| Compound | Space group | System | lab value | Method | Remark | Result |
|---|---|---|---|---|---|---|
| ZnAl | No. 166 | neutral Zn_Al center, 50-atom cell, Zn-rich | - | DFT-PBE | - | formation energy E_f 0.09 eV |
| Cu4IBr3 | P-43m | - | - | DFT-PBEsol | - | calculated electronic band gap 0.55 eV |
| WSSe | No. 160 | - | - | PBE+D3(BJ) | - | electron band mass 0.52 m0 |
| Si2CGe | P3m1 | neutral Si-on-Ge antisite (site 2 of 2), 32-atom cell | - | DFT-PBEsol | - | electronic density of states near the Fermi level (within about 0.4 eV) 0.194 states/eV per atom |
| rhombohedral Sb2Se3 | R-3m | sheet, 2 layers | Sb2Se3 (orthorhombic, Pbnm setting, Pnma): ionisation energy = 5.13 eV ((100) face, XPS valence band edge and secondary electron cut-off) | PBE+D3(BJ) | - | ionisation energy 5.15 eV |
| yttrium oxide chloride | No. 129 | (101)-oriented surface, 6.6 Å film | - | DFT (LDA) | - | ionisation energy 6.70 eV |
| monoclinic potassium chlorostannate | - | - | - | HSE06@PBE | - | calculated largest eigenvalue gap in the neighborhood of the Fermi level 4.265 eV; calculated electronic gap between occupied and empty levels 4.265 eV |
| CaMg9FeCo | No. 187 | - | - | DFT-PBEsol | - | formation energy per atom 0.14 eV/atom |
| InGa3AlP5 | R3m | - | - | HSE03 | - | calculated largest eigenvalue gap in the neighborhood of the Fermi level 1.843 eV; calculated electronic gap between occupied and empty levels 1.843 eV |
| 2H-moly disulfide | - | Bi_Mo center, 1 in 8 | - | PBE+D3(BJ) | doubtful | net spin magnetization integrated over the cell 0.059 μ_B; maximum local spin moment 0.013 μ_B |
| ordered In0.5Ga0.5Se | No. 160 | freestanding sheet, 1 layer | - | PBE0@PBE | - | calculated Eg (direct) 3.124 eV |
| CsCl-type SrCd | - | (110)-oriented surface, 11.2 Å film | - | DFT-r2SCAN | - | E_surf 0.57 J/m^2 |